First-principles data

Calculations on monoclinic CaMg9Si10As20 [P21, no. 4] with DFT-HSE06 yield a calculated band gap of 2.1 eV.
Calculations on monoclinic Ca9Si4O16(O2) [P21/c, no. 14] with DFT-HSE06 yield a calculated band gap of 4.2 eV.
With G0W0 with spin-orbit coupling, we obtain for hexagonal Bi2Ge3O9 [P63/m, no. 176] a calculated band gap of 5.3 eV.
Calculations on rhombohedral MgZnO2 [R-3m, no. 166] with DFT-HSE06 yield a calculated band gap of 4.5 eV. Experimentally, MgZnO2 (alloy, P63mc) has a band gap of 4.5 eV (film).
With DFT-r2SCAN, we obtain for RbLaZnTe3 [Cmcm] a calculated band gap of 2.0 eV.
With G0W0 with spin-orbit coupling, we obtain for monoclinic HfTiMoO7 [P21/m, no. 11] a calculated band gap of 3.9 eV.
Calculations on tetragonal CuPN2 [I-42d, no. 122] with HSE06+D3 yield a calculated band gap of 3.3 eV.
Calculations on triclinic La8RhTi7Nb7MoO48 [P1, no. 1] with r2SCANh yield a calculated band gap of 2.0 eV.
With DFT-HSE06, we obtain for T2-MgAl2C2 [P-3m1] a calculated band gap of 2.5 eV.
Calculations on orthorhombic Fe2GaAlB2 [Pmm2, no. 25] with DFT-r2SCAN yield a calculated band gap of 0.0 eV.
With DFT-HSE06, we obtain for MgZnSe2 [P-4m2] a calculated band gap of 2.8 eV.
Calculations on Ba4Al6O13 [I-43m] with DFT-HSE06 yield a calculated band gap of 4.6 eV.
With r2SCAN+rVV10, we obtain for Li6ZnGeSi2Te2Se8 [P21] a calculated band gap of 2.1 eV.
With DFT-HSE06, we obtain for orthorhombic CsKGa2O(BO3)2 [C2221, no. 20] a calculated band gap of 5.3 eV.
Calculations on Zn2GaPN4 [I-4] with DFT-HSE06 yield a calculated band gap of 3.9 eV.
Calculations on Yb2Mo3O12 [P-421m] with DFT-HSE06 yield a calculated band gap of 4.6 eV.
With DFT-HSE06, we obtain for monoclinic InTeS [P21/c, no. 14] a calculated band gap of 0.5 eV.
With G0W0 with spin-orbit coupling, we obtain for orthorhombic K2TeOF4 [Cmcm, no. 63] a calculated band gap of 8.2 eV.
With DD-r2SCANH with spin-orbit coupling, we obtain for monoclinic HgIn4Ge4Si5As6 [Cc, no. 9] a calculated band gap of 0.8 eV.
Calculations on orthorhombic YMoO3 [Pnma, no. 62] with r2SCAN+U yield a calculated band gap of 3.2 eV.
Calculations on orthorhombic CsHfON [I212121, no. 24] with DFT-HSE06 yield a calculated band gap of 3.0 eV.
With DFT-HSE06, we obtain for GeS [P-3c1] a calculated band gap of 0.7 eV. As measured, GeS (Pnma) has a band gap of 1.7 eV (approximate value).
With DFT-HSE06, we obtain for triclinic Li8Al2S7 [P-1, no. 2] a calculated band gap of 4.4 eV.
With DFT-r2SCAN, we obtain for Sc2Nb2C3 [R-3m] a calculated band gap of 0.0 eV.